Simulation summary

Crystal, Symmetry, Theory, Remark, Result, expt.
BiCd24Be7Se32, P-43m, r2SCAN+rVV10, the magnetic order is undecided, maximum atomic magnetic moment μ_max 0.08 μB; saturation magnetisation μ_0M_s 0.00 T; spin polarization ratio at the Fermi energy (absolute value) 62 %, -
Al₃CuLi₄O₈, R-3m, r2SCAN meta-GGA, -, maximum atomic magnetic moment μ_max 1.00 μB; saturation magnetisation μ_0M_s 0.00 T; E(lowest non-FM order) − E(FM) -39 meV per magnetic atom, -
Cu₂MgO₈V₂, P-1, r2SCAN+U, -, maximum atomic magnetic moment μ_max 0.67 μB; saturation magnetisation μ_0M_s 0.00 T; E(lowest non-FM order) − E(FM) -1 meV per magnetic atom, -
Mn3Ga2O8, C2/m, r2SCAN meta-GGA, -, maximum atomic magnetic moment μ_max 3.20 μB; saturation magnetisation μ_0M_s 0.00 T; E(lowest non-FM order) − E(FM) -27 meV per magnetic atom, -
NaUF6, Fm-3m, r2SCAN+rVV10, the magnetic order is undecided, maximum atomic magnetic moment μ_max 0.87 μB; saturation magnetisation μ_0M_s 0.07 T; E(lowest non-FM order) − E(FM) 0.0 meV per magnetic atom, -
Sr2AlCrAsO3, P4/nmm, r2SCAN meta-GGA, -, maximum atomic magnetic moment μ_max 2.83 μB; saturation magnetisation μ_0M_s 0.00 T; spin polarization ratio at the Fermi energy (absolute value) 0.00 %; E(lowest non-FM order) − E(FM) -431 meV per magnetic atom, -
Fe3Co4Si, I-4m2, r2SCAN meta-GGA, -, maximum atomic magnetic moment μ_max 2.86 μB; saturation magnetisation μ_0M_s 1.97 T; spin polarization ratio at the Fermi energy (absolute value) 45 %; E(lowest non-FM order) − E(FM) 184 meV per magnetic atom, -
Ca₁₂MnO₃₂V₇, P1, r2SCAN meta-GGA, the magnetic order is undecided, maximum atomic magnetic moment μ_max 1.44 μB; saturation magnetisation μ_0M_s 0.04 T; E(lowest non-FM order) − E(FM) 0.0 meV per magnetic atom, -
CoO₂Sr, Cmcm, r2SCAN meta-GGA, -, maximum atomic magnetic moment μ_max 0.74 μB; saturation magnetisation μ_0M_s 0.00 T; E(lowest non-FM order) − E(FM) -6 meV per magnetic atom, -
Co₁₆GeRu₄₇, Cm, r2SCAN meta-GGA, the magnetic order is undecided, maximum atomic magnetic moment μ_max 1.38 μB; saturation magnetisation μ_0M_s 0.00 T; spin polarization ratio at the Fermi energy (absolute value) 0.00 %, -
Fe₂OTi₄, Fd-3m, HSE06 hybrid DFT, -, maximum atomic magnetic moment μ_max 2.74 μB; saturation magnetisation μ_0M_s 0.17 T, -
Ho3CoO6, Cmc21, r2SCAN+U, 4f moments left out, maximum atomic magnetic moment μ_max 2.78 μB; saturation magnetisation μ_0M_s 0.36 T; E(lowest non-FM order) − E(FM) 1 meV per magnetic atom, -
grattarolaite (Fe₃O₇P), R3m, r2SCAN+U, -, maximum atomic magnetic moment μ_max 3.85 μB; saturation magnetisation μ_0M_s 0.00 T; E(lowest non-FM order) − E(FM) -171 meV per magnetic atom, "ordered moment = 4.3 μB (rhombohedral, non-centrosymmetric, powder, for Fe)"
Li4Mn3Ti5O16, Pm, r2SCAN+U, the magnetic order is undecided, maximum atomic magnetic moment μ_max 3.99 μB; saturation magnetisation μ_0M_s 0.19 T; E(lowest non-FM order) − E(FM) -36 meV per magnetic atom, -
Cr₂O₆Ta, P4₂/mnm, r2SCAN meta-GGA, -, maximum atomic magnetic moment μ_max 2.11 μB; saturation magnetisation μ_0M_s 0.63 T; spin polarization ratio at the Fermi energy (absolute value) 100 %; E(lowest non-FM order) − E(FM) 32 meV per magnetic atom, -
orthorhombic perovskite CaO₃Ru, -, r2SCAN meta-GGA, -, maximum atomic magnetic moment μ_max 1.13 μB; saturation magnetisation μ_0M_s 0.41 T; spin polarization ratio at the Fermi energy (absolute value) 100 %; E(lowest non-FM order) − E(FM) 35 meV per magnetic atom, -
As₈CoIn₇S₃₂, I-4, r2SCAN+rVV10, the magnetic order is undecided, maximum atomic magnetic moment μ_max 2.42 μB; saturation magnetisation μ_0M_s 0.04 T; E(lowest non-FM order) − E(FM) -1 meV per magnetic atom, -
MnNb₁₈O₃₆Ti₅, P3, r2SCAN+U, the magnetic order is undecided, maximum atomic magnetic moment μ_max 3.97 μB; saturation magnetisation μ_0M_s 0.04 T; E(lowest non-FM order) − E(FM) 0.0 meV per magnetic atom, -
Cd₇Cs₈F₄₈In₈Ru, Cm, PBE0, the magnetic order is undecided, maximum atomic magnetic moment μ_max 2.77 μB; saturation magnetisation μ_0M_s 0.03 T, -
Ge₂Mn, I4/mcm, r2SCAN meta-GGA, -, maximum atomic magnetic moment μ_max 2.70 μB; saturation magnetisation μ_0M_s 0.00 T; spin polarization ratio at the Fermi energy (absolute value) 0.00 %; E(lowest non-FM order) − E(FM) -18 meV per magnetic atom, -
Bi₈Ca₈Se₃₂SnY₇, C2/m, HSEsol, the magnetic order is undecided, maximum atomic magnetic moment μ_max 0.18 μB; saturation magnetisation μ_0M_s 0.01 T, -
CoPb₃₁Se₃₂, P4/mmm, r2SCAN+rVV10, -, maximum atomic magnetic moment μ_max 2.48 μB; saturation magnetisation μ_0M_s 0.00 T; E(lowest non-FM order) − E(FM) -7 meV per magnetic atom, -
CrNbO₆Ti, Pc, r2SCAN+U+rVV10, -, maximum atomic magnetic moment μ_max 2.40 μB; saturation magnetisation μ_0M_s 0.00 T; E(lowest non-FM order) − E(FM) -4 meV per magnetic atom, -
La2Rh4SnSb3, P4mm, r2SCAN meta-GGA, the magnetic order is undecided, maximum atomic magnetic moment μ_max 0.33 μB; saturation magnetisation μ_0M_s 0.04 T; spin polarization ratio at the Fermi energy (absolute value) 7 %; E(lowest non-FM order) − E(FM) 1 meV per magnetic atom, -
Co₂Ge₂U, I4/mmm, r2SCAN meta-GGA, -, maximum atomic magnetic moment μ_max 2.30 μB; saturation magnetisation μ_0M_s 0.04 T; spin polarization ratio at the Fermi energy (absolute value) 11 %; E(lowest non-FM order) − E(FM) -70 meV per magnetic atom, -
Ce3Al, P63/mmc, r2SCAN meta-GGA, the magnetic order is undecided, maximum atomic magnetic moment μ_max 0.79 μB; saturation magnetisation μ_0M_s 0.00 T; spin polarization ratio at the Fermi energy (absolute value) 0.00 %; E(lowest non-FM order) − E(FM) -1 meV per magnetic atom, -
Mn2Ge3O8, C2/m, r2SCAN meta-GGA, -, maximum atomic magnetic moment μ_max 4.14 μB; saturation magnetisation μ_0M_s 0.00 T; E(lowest non-FM order) − E(FM) -5 meV per magnetic atom, -
Ti4MoCo, Cmmm, r2SCAN meta-GGA, -, maximum atomic magnetic moment μ_max 1.26 μB; saturation magnetisation μ_0M_s 0.40 T; spin polarization ratio at the Fermi energy (absolute value) 10 %; E(lowest non-FM order) − E(FM) 34 meV per magnetic atom, -
Fe₂Ni₅Zr₂, C2/m, r2SCAN meta-GGA, -, maximum atomic magnetic moment μ_max 2.65 μB; saturation magnetisation μ_0M_s 0.60 T; spin polarization ratio at the Fermi energy (absolute value) 10 %; E(lowest non-FM order) − E(FM) 14 meV per magnetic atom, -
MnCoAl2, I4/mmm, r2SCAN meta-GGA, the magnetic order is undecided, maximum atomic magnetic moment μ_max 3.12 μB; saturation magnetisation μ_0M_s 0.00 T; spin polarization ratio at the Fermi energy (absolute value) 0.00 %; E(lowest non-FM order) − E(FM) -46 meV per magnetic atom, -
CuO₁₁V₄, Cm, r2SCAN+U+rVV10, the magnetic order is undecided, maximum atomic magnetic moment μ_max 0.72 μB; saturation magnetisation μ_0M_s 0.06 T; E(lowest non-FM order) − E(FM) 0.0 meV per magnetic atom, -
Ca3Fe3N5, P-1, r2SCAN meta-GGA, -, maximum atomic magnetic moment μ_max 3.00 μB; saturation magnetisation μ_0M_s 0.00 T, -